Computed values

At the DFT-r2SCAN level, silver tin hydride (Ag2SnH6) (P-3m1) shows a volume of 13.6 Å³ per atom. At the DFT (LDA) level, Cs2Sr2PAs (P4mm) shows a volume of 36.9 Å³ per atom. At the PBEsol+U level, Cu2HgSiSe4 (I-42m) shows a volume of 22.1 Å³ per atom. According to BEEF-vdW, strontium lithium hafnium selenide (Sr2Li2HfSe5) (C2/m) (biaxially strained by -1% in the (001) plane) (remark: doubtful: the cell may not be fully relaxed) has a volume of 24.8 Å³ per atom. At the DFT-r2SCAN level, Sc2Mn2Ni3Ru (Fmmm) shows a volume of 14.2 Å³ per atom. At the MACE-MPA-0 (machine-learned potential) level, Sb2Al3As5 (I-4m2) (at 3 GPa) shows a volume of 25.6 Å³ per atom. According to DFT-HSE06, intermetallic Zr2MnCo6Sn3 (Immm) (remark: doubtful) has a volume of 15.4 Å³ per atom. At the HISS level, Pb2 S1 Se2 Sn1 (P-3m1) (biaxially strained by -1% in the (10-10) plane) shows a volume of 27.2 Å³ per atom. At the HISS level, intermetallic CoNi (Pm-3m) shows a volume of 11.4 Å³ per atom. According to DFT-PBEsol, AgPt2Zn (I-4m2) has a volume of 15.0 Å³ per atom. According to DFT-r2SCAN, cobalt aluminum germanide (Co5Al4Ge) (P4/mmm) (+0.5% axial strain in the [001] direction) has a volume of 11.5 Å³ per atom. At the PET-OMat-S (machine-learned potential) level, intermetallic Y3ScAu4 (P4/mmm) shows a volume of 22.4 Å³ per atom. At the DFT-PBEsol level, YSc3Al4Ge4 (Cm) shows a volume of 18.2 Å³ per atom. According to optB88-vdW, intermetallic Hf2GaBi3 (P-4m2) (3 GPa) has a volume of 23.7 Å³ per atom. At the optB88-vdW level, B11 TiAg shows a volume of 17.2 Å³ per atom. Experimentally, TiAg (P4/mmm) has a volume of 17.17 Å³/atom (diffraction). At the DFT-HSE06 level, In5AlP4As2 (P3m1) (+1.6% biaxial strain in the (0001) plane) shows a volume of 26.3 Å³ per atom. According to DFT-PBEsol, Fe1 P1 Te1 (P21/c) has a volume of 16.1 Å³ per atom. At the r2SCAN+rVV10 level, B4 Ba2 Co1 Ir2 Rh1 (C222) shows a volume of 16.8 Å³ per atom. At the DFT-PBEsol level, Ba1 F1 Ga1 Ge1 (P4/nmm) shows a volume of 21.4 Å³ per atom. At the DFT-HSE06 level, lithium yttrium telluride (LiYTe2) (I41/amd) shows a volume of 28.7 Å³ per atom. According to optB88-vdW, Heusler NbCo2Al (Fm-3m) has a volume of 13.1 Å³ per atom. At the BLYP level, intermetallic TiCo7 (Fm-3m) (remark: doubtful) shows a volume of 11.8 Å³ per atom. At the HISS level, magnesium mercury zinc sulfide (Mg2HgZnS4) (P3m1) shows a volume of 22.5 Å³ per atom. According to optB88-vdW, C1 Ge1 O6 Sn1 (P312) has a volume of 9.4 Å³ per atom. According to DFT-r2SCAN, calcium niobium oxide (CaNb2O6) (C2/m) (biaxially strained by -0.5% in the (001) plane) has a volume of 13.7 Å³ per atom. Measurements on unstrained CaNb2O6 (Pbcn) find a volume of 12.41 Å³/atom (diffraction). According to GFN1-xTB (tight binding), cubic BAs (F-43m) (3 GPa) has a volume of 12.8 Å³ per atom. Experiment gives BAs (F-43m) at ambient pressure a volume of 13.63 Å³/atom (diffraction). According to PET-OMat-S (machine-learned potential), Ge1 Mg1 S3 Sn1 (P3m1) has a volume of 21.1 Å³ per atom. At the DFT-PBEsol level, intermetallic Zr2CoNi (P21/m) shows a volume of 15.9 Å³ per atom. According to DFT-HSE06, Ag2 Hg1 S2 Se2 Sn1 (C2) has a volume of 26.5 Å³ per atom. At the MACE-MPA-0 (machine-learned potential) level, intermetallic RhPt2Zn3 (P4/mmm) shows a volume of 14.3 Å³ per atom. At the DFT-PBEsol level, zirconium titanium hafnium nitride (Zr2TiHfN4) (I4/mmm) shows a volume of 11.2 Å³ per atom. At the PET-MAD-S 1.6 (machine-learned potential) level, palladium indium selenide (Pd5InSe) (P4/mmm) shows a volume of 16.6 Å³ per atom.